{"compound": "trigonal C1 N2 Nb2 W1", "space_group": "P3m1", "system": "neutral C vacancy, supercell size: 24 atoms", "method": "r²SCAN+D3(BJ)", "electronic density of states near the Fermi level (within about 0.4 eV) [states/eV per atom]": 0.319}
{"compound": "trigonal Hf1 Se1 Te1", "space_group": "P3m1", "method": "LDA", "remark": "doubtful: it includes the strain energy of another functional's geometry", "ΔH_f [eV per atom]": -1.06}
{"compound": "monoclinic Pt1 S1 Se1", "space_group": "P2₁/m", "system": "neutral Pt vacancy, supercell size: 24 atoms", "method": "PBE+D3(BJ)", "remark": "doubtful: the average over energy may be far from the value at the Fermi level itself, and can even change the other way", "electronic density of states near the Fermi level (within about 0.4 eV) [states/eV per atom]": 0.313}
{"compound": "WMoSe4", "space_group": "C2/m", "system": "sheet, 2 layers", "method": "optB88-vdW", "ionization energy [eV]": 5.16}
{"compound": "orthorhombic Ge1 Si3 Ta1 W1", "space_group": "Amm2", "system": "Sb on the Si site (next to 5 Si, 2 Ta and 3 W), substituted fraction x = 1/18", "method": "rev-vdW-DF2", "electronic density of states near the Fermi level (within about 0.4 eV) [states/eV per atom]": 0.262}
{"compound": "B1 MgO(110)", "system": "6.0 Å thin film", "method": "r²SCAN+D4", "EA [eV]": 2.34, "experiment": "MgO (Fm-3m): electron affinity 1.2 eV"}
{"compound": "MoPO5", "space_group": "P4/n", "system": "Ge substituting for P, 1 in 4", "method": "PBEsol", "net spin magnetisation per cell [μB]": 2.998, "maximum site-projected spin moment [μB]": 0.605}
{"compound": "tetragonal O2 S1 W1", "space_group": "P4/mmm", "method": "SCAN", "remark": "doubtful: it includes the strain energy of another functional's geometry", "WO₃–WS₃ mixing energy (Pm3̄m endmembers as reference) [meV atom⁻¹]": -0.833}
{"compound": "trigonal Cs1 I2 In1(101̄0)", "space_group": "P3̄m1", "system": "13.4 Å thin film", "method": "r2SCAN", "EA [eV]": 2.50}
{"compound": "orthorhombic Al3 B1 N1 P3", "space_group": "Amm2", "method": "MACE-MPA-0 (machine-learned potential)", "bulk modulus [GPa]": 101}
{"compound": "tetragonal Li4 N2 Sr1(110)", "space_group": "I4₁/amd", "system": "5.4 Å thin film", "method": "PBEsol", "surface energy γ [J/m²]": 1.18}
{"compound": "AlSb", "space_group": "F-43m", "system": "(110) surface, 10.9 Å film", "method": "PBEsol", "theoretical bandgap energy [eV]": 0.43, "experiment": "bulk AlSb (F-43m): band gap 1.6 eV"}